When CrRuFe₂ (P4/mmm, #123) (+0.8% uniaxial strain along [110]) is calculated with GGA-PBEsol (remark: doubtful), the V/N is 11.4 Å3/atom.
When Ba3Nb2HfO9 (P-3m1) is calculated with GGA-PBEsol, the V/N is 13.7 Å3/atom.
We ran r²SCAN on Al3BiTe2 (I4/mmm) and found that its E_form is -0.09 eV/atom.
When Na2H16SO12 (P-1) (+2.25% biaxial strain in the (001) plane, other dimensions held) is calculated with DD-RSH-CAM, the calculated direct gap E_g,dir is 10.51 eV.
When Ta2O5 (Pbam) (-1% uniaxial strain along [100]) is calculated with mBJ, the calculated E_g is 4.31 eV. In the lab, unstrained Ta2O5 (phase not stated) shows a band gap of 4.2 eV (300 K).
When RbCrS₂O₈ (P3̄, #147) is calculated with GGA-PBEsol, the V/N is 13.9 Å3/atom.
When MoWB₄ (R3̄m, #166) (R-3m order with 14% unlike pairs) is calculated with r²SCAN, the V/N is 9.1 Å3/atom.
We ran r²SCAN on MgAgZn₂Te₄ (Ama2, #40) and found that its E_form is -0.50 eV/atom.
We ran rMGGAC on SbNbO₄ (Cmc2₁, #36) and found that its calculated E_g is 2.46 eV. Experiment gives SbNbO4 (Pna21) a band gap of 3.1 eV (powder, diffuse reflectance).
When C₈H₁₂S₄ (P1̄, #2) is calculated with mBEEF (remark: doubtful), the harmonic mean of the directional hole effective masses is 2.586 m0.
We ran GGA-PBEsol on ScVCr₂O₆ (R3, #146) (remark: not the ground state) and found that its strong-absorption onset (α = 10 μm⁻¹) is 0.875 eV, its spectral reflectance at 589 nm is 25.85 %, its index of refraction at 589 nm is 2.452, its k (589 nm) is 1.145, its index of refraction at 193 nm is 2.209 and its k (193 nm) is 1.412.
When chalcopyrite AgGaS2 (I-42d) is calculated with GGA-PBEsol, the harmonic mean of the directional hole effective masses is 0.352 m0.
When Cu₂SO₃ (P2₁/c, #14) (-0.8% biaxial strain in the (010) plane) is calculated with HSE, the calculated E_g is 3.33 eV.
When Fe₉Al₂Si (P3̄m1, #164) is calculated with MACE-MPA-0 (machine-learned potential), the G_Hill is 47.22 GPa, the Hill Young's modulus E_H is 129.9 GPa, the elastic modulus C11 is 303.6 GPa, the elastic modulus C12 is 127.5 GPa, the elastic modulus C13 is 88.31 GPa and the elastic modulus C33 is 344.9 GPa.
We ran HSE06@PBE on Ca₂MgSO₆ (Fm3̄m, #225) and found that its calculated E_g is 4.92 eV.
When post-perovskite magnesium metagermanate (Cmcm, #63) (at 2 GPa) is calculated with GGA-PBEsol, the calculated E_g is 2.86 eV. When MgGeO3 (Pbca) at ambient pressure is measured, the optical gap is 5.68 eV (polycrystal, 295 K, diffuse reflectance).
When MgSc₂SnO₆ (R3, #146) is calculated with DFT-LDA, the calculated direct gap E_g,dir is 3.722 eV.
We ran HSE on CoRuCuAl2 (P4mm) (+3.6% shear strain between [001] and [100]) and found that its calculated E_g is 0.00 eV.
We ran optPBE-vdW on Nb₃GeO₆ (P6₃22, #182) (-0.8% biaxial strain in the (0001) plane) and found that its V/N is 13.3 Å3/atom.
When silver aluminum selenide (Fdd2, #43) is calculated with GGA-PBEsol (remark: doubtful: it relaxed to a cell whose proportions differ from the given one's by over 8%), the V/N is 24.1 Å3/atom. In experiments on AgAlSe2 (I-42d), the volume is 23.83 Å³/atom (diffraction).
When Tl₂InBr₄Cl (I4mm, #107) (on the lattice of Cs2InBr4Cl) is calculated with HSE, the calculated E_g is 4.09 eV.
We ran GGA-PBEsol on TiZrCoSi₂ (C2/m, #12) and found that its calculated E_g is 0.00 eV.
When Ca₂RuCu₃O₆ (C2/m, #12) is calculated with MACE-MPA-0 (machine-learned potential), the E_form is -1.61 eV/atom.
We ran LAK on As₂S₂Se (R3m, #160) (+1% biaxial strain in the (0001) plane) and found that its conduction-band effective mass is 0.19 m0.